First-principles data

r²SCAN, for the best-conducting or the mean polarisation predicts that Zr5CuBi3 (space group P6_3/mcm) (remark: above a zero of ε1 at 1.31 eV that is too damped to count) has a lowest plasmon energy for the electric field along the most conductive direction or averaged over directions of 16.95 eV.
r2SCAN meta-GGA gives the (001) surface of scheelite-type KTcO4 (space group I41/a) a γ_surf of 0.2 J/m2.
HSE06 hybrid DFT predicts that Ag3AsSe4 (space group Pmn2_1) has a calculated energy band gap of 0.9 eV.
r2SCAN meta-GGA gives the (010) surface of Zr4FeN2 (space group Cmcm) an electron work function of 3.2 eV.
HSE06 hybrid DFT gives lanthanum gallium garnet (space group Ia-3d) a calculated energy band gap of 4.8 eV.
HSE06 hybrid DFT gives CdAl4As4S (space group R3m) a calculated min. direct gap of 2.38 eV and a calculated band gap with SOC of 2.16 eV.
Measurements on YP5O14 (Pnma) find a volume of 12.38 Å³/atom (296 K, diffraction). r2SCAN meta-GGA predicts that orthorhombic yttrium ultraphosphate has a cell volume per atom of 12 A^3/atom.
r2SCAN meta-GGA gives Y5Ge6 (space group Cmmm) a cell volume per atom of 22 A^3/atom.
r²SCAN with the gap of HSE06, with independent particles gives Sr6Fe(CN2)2N3 (space group P21212) an imaginary refractive index k of the film at 248 nm of 0.83 and an index of refraction of the film at 248 nm of 2.11.
r2SCAN meta-GGA predicts that TiW5(131) (space group Cmmm) has a γ_surf of 3.3 J/m2.
r2SCAN meta-GGA gives Nd3Rh3Si(100) (space group C2/m) a γ_surf of 1.1 J/m2.
r2SCAN meta-GGA predicts that CuBe2GaTe4 (space group I-42m) has a r2SCAN phonon thermal conductivity in the a direction at room temperature from Boltzmann transport theory of 20.80 W/mK, a b-axis κ_l at room temperature obtained by solving the BTE with the r²SCAN functional of 20.80 W/mK, a c-axis κ_lat at room temperature from first-principles Boltzmann transport (r²SCAN) of 17.51 W/mK, a Λ_50 at room temperature (phonon BTE, r2SCAN) of 154.9 nm, an average lattice thermal conductivity κ_L at room temperature without isotope scattering (Boltzmann transport equation, r2SCAN) of 20.87 W/mK and a proportion of heat-carrying phonon scattering due to four-phonon interactions in an r2SCAN BTE calculation at room temperature of 10.7 %.
HSE06 hybrid DFT predicts that W3As2O12 (space group P2_1/c) (remark: without LO-TO splitting) has a maximum zone-center phonon frequency (no LO-TO splitting) of 1056 1/cm.
r²SCAN+U+rVV10 gives Mg2VI6 (space group C2/m) a formation energy from the elements of -1.1 eV per atom.
vdW-DF3-opt2 predicts that Ge2Te3 (space group R-3m) has a cell volume per atom of 27 A^3/atom.
HSE06 hybrid DFT predicts that ordered Mg0.25Hg0.75S (space group I-42m) has a calculated energy band gap of 1.4 eV.
r²SCAN with the coupling to phonons predicts that HfTi5N5 (space group C2/m) has a linear specific heat coefficient at the r2SCAN level of 20.79 mJ/(mol K²).
TASK predicts that Sr4GeN4 (space group C2/c) has a calculated energy band gap of 2.6 eV.
anisotropic Eliashberg theory in PBEsol gives Sc4TiN5 (space group I4/m) a superconducting transition temperature from anisotropic Eliashberg theory of 0.1 K.
HSE06 hybrid DFT predicts that PKU-5 (Al4B6O15) has an aa component of the lattice thermal conductivity tensor at room temperature (phonon Boltzmann equation, DFT-HSE06) of 10.11 W/mK, a lattice thermal conductivity κ_b at room temperature from HSE06 BTE calculations of 10.11 W/mK, a lattice thermal conductivity along the c axis at room temperature (BTE, HSE06) of 22.16 W/mK, a mean free path above which phonons carry half of the heat at room temperature (Boltzmann transport, HSE06) of 72.8 nm, an average isotopically pure lattice thermal conductivity at room temperature (BTE, HSE06) of 14.18 W/mK and a fraction of the scattering of heat-carrying phonons arising from four-phonon (4ph) processes in an HSE06 Boltzmann transport calculation at room temperature of 6.4 %.
GGA-PBEsol gives YHf2N3 (space group P-3m1) an electrical resistivity at 300 K of 13 μΩ·cm.
HSE06 hybrid DFT gives Sc4Ga4O11 (space group P1) a calculated energy band gap of 2.7 eV.
r2SCAN meta-GGA predicts that Th2Mn2C3 (space group C2/m) has a largest site-resolved magnetic moment of 2.23 μ_B, a magnetisation μ_0M of 0.00 T, an absolute spin polarisation at the Fermi level of 0.00 % and an energy by which FM order is favored over the best competing order of -144 meV per magnetic atom.
Boltzmann equation in PET-OMAD, on a structure that the potential relaxed and DFT didn't predicts that In7Te10 (space group R32) (temperature: 300) has an off-diagonal share of the lattice thermal conductivity at room temperature in an MLIP-based BTE calculation of 20.45 %, a relative weight of the four-phonon channel in the scattering of phonons that carry heat, from MLIP-based Boltzmann transport at room temperature of 15.5 %, a Λ_50 at room temperature (phonon BTE, MLIP) of 33.2 nm, an a-axis lattice thermal conductivity at room temperature (BTE, machine-learned potential) of 0.34 W/mK, a lattice contribution to the thermal conductivity along b at room temperature (Boltzmann transport, ML interatomic potential) of 0.34 W/mK and a lattice thermal conductivity along [001] at room temperature obtained by solving the BTE with MLIP force constants of 0.56 W/mK.
HSE06 hybrid DFT predicts that SrLa4ON4 (space group I4/m) has a formation energy from the elements of -1.6 eV per atom.
r²SCAN+D4 predicts that laitakarite (Bi4Se3) has a formation energy from the elements of -0.3 eV per atom.
r²SCAN+DMFT at 600 K gives CuNi3O6 (space group P-1) (double counting: following, bands: r2scan, kelvin: 600) a relative resistivity variation (assumed scattering rate 1/τ → 0.1/τ) of 21 %, a paramagnetic-state power factor at 600 K from dynamical mean-field theory of 5.6 μW/(cm K²) and a paramagnetic DMFT electronic thermal conductivity at 600 K of 3.1 W/mK.
r²SCAN with independent particles and r²SCANh's gap predicts that SrCa3La2Bi2O12 (space group P1) (gap: own, wavelength: 589, thickness: 500) has a spread in the absorption edge across light polarizations of 0.06 eV, an α at λ = 589 nm of 0.00 per μm, a photovoltaic efficiency limit for an absorber thickness of 500 nm of 0.0 %, an electronic contribution to the relative permittivity at the independent-particle level of 4.00 and a V_d of 26.1.
r2SCAN meta-GGA gives Pd2InTe(11-20) (space group P-6m2) a γ_surf of 0.7 J/m2.
r2SCAN meta-GGA predicts that PtTl2(301) (space group I4/mcm) (remark: perhaps lowered by a distortion) has a γ_surf of 0.4 J/m2.
HSE06 hybrid DFT gives Zn3In2Te6 (space group R3) an aa component of the lattice thermal conductivity tensor at room temperature (phonon Boltzmann equation, DFT-HSE06) of 2.90 W/mK, a lattice thermal conductivity κ_b at room temperature from HSE06 BTE calculations of 2.90 W/mK, a lattice thermal conductivity along the c axis at room temperature (BTE, HSE06) of 3.15 W/mK, a mean free path above which phonons carry half of the heat at room temperature (Boltzmann transport, HSE06) of 96.8 nm, an average isotopically pure lattice thermal conductivity at room temperature (BTE, HSE06) of 3.01 W/mK and a fraction of the scattering of heat-carrying phonons arising from four-phonon (4ph) processes in an HSE06 Boltzmann transport calculation at room temperature of 9.0 %.
rev-vdW-DF2 predicts that NOBr (space group P21/c) has a net magnetization of 0.0 Bohr magnetons per atom.